{"compound": "In₂BP₃", "space_group": "P3m1, no. 156", "method": "SCAN", "cell volume per atom [Å3/atom]": 20.8}
{"compound": "PbRuO₃Te", "space_group": "Amm2, no. 38", "method": "PBEsol", "cell volume per atom [Å3/atom]": 16.7}
{"compound": "ordered Hf₀.₂₅Zr₀.₂₅Ti₀.₅O₂", "space_group": "C222, no. 21", "system": "+1.6% uniaxial strain along [001]", "method": "MACE-MPA-0 (machine-learned potential)", "cell volume per atom [Å3/atom]": 13.3}
{"compound": "HfZr4N5", "space_group": "R-3m", "method": "PBE", "cell volume per atom [Å3/atom]": 12.0}
{"compound": "ordered Sn₁.₅Ge₁.₅N₄", "space_group": "C2, no. 5", "system": "-0.5% uniaxial strain along [100]", "method": "r2SCAN", "cell volume per atom [Å3/atom]": 13.0}
{"compound": "La₇Fe₄Ni₁₂", "space_group": "I4̄2m, no. 121", "method": "PBE", "cell volume per atom [Å3/atom]": 17.2}
{"compound": "ordered W₀.₅Mo₀.₅O₃", "space_group": "Pmm2, no. 25", "system": "-4.5% biaxial strain in the (001) plane", "method": "LDA", "cell volume per atom [Å3/atom]": 13.1}
{"compound": "LaPd2P2", "space_group": "I4/mmm", "method": "PBE", "cell volume per atom [Å3/atom]": 17.8}
{"compound": "ε-iron monosilicide", "space_group": "P2₁3, no. 198", "system": "+1% biaxial strain in the (111) plane", "method": "TPSS", "cell volume per atom [Å3/atom]": 10.9}
{"compound": "Cr2WMoN4", "space_group": "Cm", "system": "+1.2% biaxial strain in the (100) plane", "method": "PET-OMat-S (machine-learned potential)", "cell volume per atom [Å3/atom]": 9.4}
{"compound": "ordered Sc₀.₈In₀.₂N", "space_group": "R3̄m, no. 166", "system": "+1.5% biaxial strain in the (10-10) plane", "method": "PET-MAD-S 1.6 (machine-learned potential)", "cell volume per atom [Å3/atom]": 11.8}
{"compound": "Ga3Al3N5P", "space_group": "Cm", "system": "+3% biaxial strain in the (001) plane", "method": "PBEsol", "cell volume per atom [Å3/atom]": 12.7}
{"compound": "ordered LiTa₀.₅Nb₀.₅O₃", "space_group": "R3̄, no. 148", "system": "at 8 GPa", "method": "PBEsol", "cell volume per atom [Å3/atom]": 10.1}
{"compound": "Al4PN3", "space_group": "P-43m", "method": "PBE", "cell volume per atom [Å3/atom]": 12.8}
{"compound": "ThHg2", "space_group": "P63/mmc", "system": "-3.6% biaxial strain in the (10-10) plane", "method": "r2SCAN", "cell volume per atom [Å3/atom]": 25.0, "experiment": "unstrained ThHg2 (P63/mmc): volume 25.12 Å³/atom (diffraction)"}
{"compound": "Ge2SSe", "space_group": "Pmn21", "system": "at 3 GPa", "method": "rVV10", "cell volume per atom [Å3/atom]": 21.7}
{"compound": "Ca₂CoAg", "space_group": "P4/mmm, no. 123", "system": "-2% biaxial strain in the (001) plane", "method": "PBEsol", "cell volume per atom [Å3/atom]": 21.0}
{"compound": "HfWO₄", "space_group": "P2₁/c, no. 14", "system": "-1% uniaxial strain along [010]", "method": "MACE-MPA-0 (machine-learned potential)", "cell volume per atom [Å3/atom]": 12.6}
{"compound": "HfFe₆Ge₆", "space_group": "P6/mmm, no. 191", "method": "PBE", "cell volume per atom [Å3/atom]": 13.8, "experiment": "volume 13.48 Å³/atom (diffraction)"}
{"compound": "W2MoS9", "space_group": "Cmmm", "system": "at 0.5 GPa", "method": "PET-OMAD-S (machine-learned potential)", "cell volume per atom [Å3/atom]": 26.8}
{"compound": "Au₃CdPb", "space_group": "P3m1, no. 156", "system": "-1% uniaxial strain along [11-20]", "method": "PBEsol", "cell volume per atom [Å3/atom]": 21.5}
{"compound": "MgGeN2", "space_group": "R-3m", "system": "-0.8% uniaxial strain along [0001]", "method": "PBE", "cell volume per atom [Å3/atom]": 9.6}
{"compound": "Hf4Zr3N7", "space_group": "R-3m", "system": "+0.5% uniaxial strain along [0001]", "method": "MACE-MPA-0 (machine-learned potential)", "cell volume per atom [Å3/atom]": 11.9}
{"compound": "Nb2VN3", "space_group": "P-6m2", "system": "at 8 GPa", "method": "PET-OMAD-S (machine-learned potential)", "cell volume per atom [Å3/atom]": 9.7}